Computed values

crystal & space group & case & expt. & functional & remark & result \\
\hline
Cu2SO5 & C2/m & - & ordered moment 0.86 μB (monoclinic dolerophanite, for Cu, 1.5 K, neutron powder diffraction) & HISS & - & theoretical ε(lowest unoccupied) − ε(highest occupied) 4.181 eV; largest local magnetic moment (spin contribution) 0.800 μ_B \\
SrCu2GeSe4 & Ama2 & Bi substituting for Ge, 1 in 4 & - & optB88-vdW & doubtful: it includes the strain energy of another functional's geometry & substitution energy E_sub 0.9 eV \\
Sc₂MnGe₂(100) slab & P4/mbm & film thickness 6.5 Å & - & r²SCAN+rVV10 & not the ground state & density of states N(E) averaged over approximately EF ± 0.2 eV 0.654 states/eV per atom; largest local magnetic moment (spin contribution) 4.208 μ_B \\
MgLa₃Al(001) slab & Cmcm & film thickness 10.9 Å & - & HSE12 & - & vacuum work function 3.2 eV \\